Simulation summary

Crystal, Space group, Case, expt., Theory, Cell volume per atom [Å³ per atom]
Cd4SSe2Te, P3m1, "ordered, space group P3m1, 30% unlike pairs", -, GGA-PBEsol, 28.8
MnFe5, P2/m, -0.5% (010) biaxial strain, -, PET-OMat-S (machine-learned potential), 11.2
ReMoN2O2, Pc, -, -, GGA-PBE, 10.2
La2Co3Cu3, Pmmm, -, -, LDA, 14.5
In5P2Sb3, Imm2, +1% uniaxial strain along [010], -, LDA, 30.2
Sr2AlNbO6, P4/mmm, -2% (100) biaxial strain, -, GGA-PBEsol, 11.6
InAlSb2, P-4m2, at 4 GPa, -, r²SCAN, 30.1
WSiC2, P3m1, +0.5% uniaxial strain along [11-20], -, LDA, 11.4
Pb4SeSTe2, P4/mmm, -, -, LDA, 29.5
anatase-type SnO2, I41/amd, +3% uniaxial strain along [001], unstrained SnO2 (P42/mnm): volume 11.92 Å³/atom (diffraction), PBE+D3, 14.0
beta-Sn, I41/amd, -1.6% uniaxial strain along [110], unstrained Sn (I41/amd): volume 27.05 Å³/atom (diffraction), PET-OMAD-S (machine-learned potential), 26.6
ZrRuN2, P-3m1, -, -, SevenNet-l3i5 (machine-learned potential), 11.7